SevenNet-l3i5 (machine-learned potential) predicts that MgScCu2 (Fm-3m) (+1% biaxial strain in the (111) plane) (remark: without LO-TO splitting) has a top optical phonon of 250 cm-1.
PBEsol predicts that ordered Cd0.4Hg0.4Zn0.2Se (Cm) (+1.5% biaxial strain in the (001) plane, other dimensions held) has an energy relative to the unstrained cell of 4.333 meV/atom and a mean in-plane stress, positive in tension of 1.652 GPa.
HISS gives Ti3Sn (Pm-3m) a volume of 18 Å³/atom.
HSE06 gives Al5Sb3Se3 (Pmm2) (on the lattice of Al5As3Se3) a calculated smallest direct gap of 0.878 eV.
r2SCAN gives Sc3Ir3Co3Al2In (Imm2) an energy of formation of -0.7 eV/atom.
HSE06 predicts that CdSnO2 (I-42d) has a volume of 18 Å³/atom.
GFN1-xTB (tight binding) gives ordered In0.5Ga0.5N (R3m) (-1% biaxial strain in the (0001) plane) an energy relative to the unstrained cell of 1.427 meV/atom and a mean in-plane stress, positive in tension of -1.600 GPa.
rev-vdW-DF2 gives 3R-MoSe2 (-2.4% uniaxial strain along [0001]) a calculated band gap of 0.7 eV. In the lab, MoSe2 (R3m) shows an optical gap of 1.54 eV (nanostructure, 1 layer, photoluminescence).
HISS predicts that LiFe2Si (Fm-3m) (remark: doubtful: the run may have ended in a false, metastable or unconverged electronic or spin state) has a lowest optical phonon at the zone centre (negative if imaginary) of 34.30 cm⁻¹.
r2SCAN+D3(BJ)-ATM gives KYS2 (R-3m) (+2% biaxial strain in the (11-20) plane, other dimensions held) a lowest optical phonon at the zone centre (negative if imaginary) of 97.56 cm⁻¹, a mean electronic relative permittivity of 4.369 and a long-wavelength refractive index (mean over directions) of 2.090.
r2SCAN predicts that ordered Ta0.5Nb0.5 (Cmme) has an energy of formation of 0.0 eV/atom.
r2SCAN predicts that Ni2CuAg5 (P2/m) has a net moment of 0.1 μB/atom.